{"formula": "Ca18Ga17BSe18S27", "sg": "#156", "xc": "vdW-DF-cx", "magnetic moment [μB/atom]": 0.00}
{"formula": "Pb2MnTeO6", "sg": "#12", "xc": "r2SCAN+U", "volume [Å³/atom]": 13.3}
{"formula": "V3C2", "sg": "#63", "xc": "r2SCAN+rVV10", "bulk modulus [GPa]": 293}
{"formula": "NiZr2S4", "sg": "Cm", "xc": "r²SCAN", "shear modulus [GPa]": 45, "Young's modulus [GPa]": 113}
{"formula": "Ca2Ir", "sg": "I4/mcm", "case": "neutral Ir vacancy", "xc": "r²SCAN", "change of the net moment by a vacancy [μB]": 0.00}
{"formula": "Cs2W(O2)4", "sg": "P21/c", "xc": "r2SCAN+rVV10", "bulk modulus [GPa]": 25}
{"formula": "Zn3Ta2O8", "sg": "C2/c", "xc": "evGW0 from r2SCAN", "least direct gap by evGW0 [eV]": 6.18, "measured": "band gap 4.5 eV (powder, UV-Vis diffuse reflectance)"}
{"formula": "Na2SnSe3", "sg": "#9", "case": "neutral Se monovacancy, Se-rich", "xc": "r2SCAN+rVV10", "formation energy [eV]": 1.08}
{"formula": "Sc7Ir2S2", "sg": "#44", "case": "(0 1 0) face", "xc": "r2SCAN+rVV10", "work function [eV]": 3.51}
{"formula": "Ba2ZrF8", "sg": "Pnma", "xc": "r²SCAN", "bulk modulus [GPa]": 56}
{"formula": "CaPt2Al2", "sg": "#139", "xc": "r²SCAN", "volume [Å³/atom]": 18.7}
{"formula": "BaCuTe2", "sg": "P21/c", "case": "(10-1) surface", "xc": "r²SCAN", "surface energy [J/m2]": 0.27}
{"formula": "In3PS3", "sg": "P3m1", "case": "(01-14) surface", "xc": "r2SCAN+rVV10", "remark": "may be polar", "surface energy [J/m2]": 0.62}
{"formula": "HfBeB", "sg": "P63/mmc", "xc": "r²SCAN", "magnetic moment [μB/atom]": 0.00}
{"formula": "MgZnSn2As4", "sg": "#82", "xc": "r2SCAN+rVV10", "formation energy [eV/atom]": -0.32}
{"formula": "Hf2ZrN4", "sg": "C2/m", "xc": "DD-r2SCANH with spin-orbit coupling", "theoretical band gap [eV]": 1.92}